{"compound": "monoclinic wolframite NbScO4", "system": "vanadium replacing niobium, 25% V substitution", "method": "HSE06 hybrid DFT", "computed widest gap near the Fermi level [eV]": 4.078, "computed gap between filled and empty levels [eV]": 4.078, "measured": "NbScO4 (P2/c): optical gap 4.8 eV (from a fit with excitons, not a Tauc plot, at room temperature, by diffuse reflectance, on a powder)"}
{"compound": "baddeleyite-type TiO2", "space_group": "P21/c", "method": "r2SCAN50", "computed widest gap near the Fermi level [eV]": 7.354, "computed gap between filled and empty levels [eV]": 7.354, "measured": "TiO2 (phase not stated): band gap 3.0 eV (bulk)"}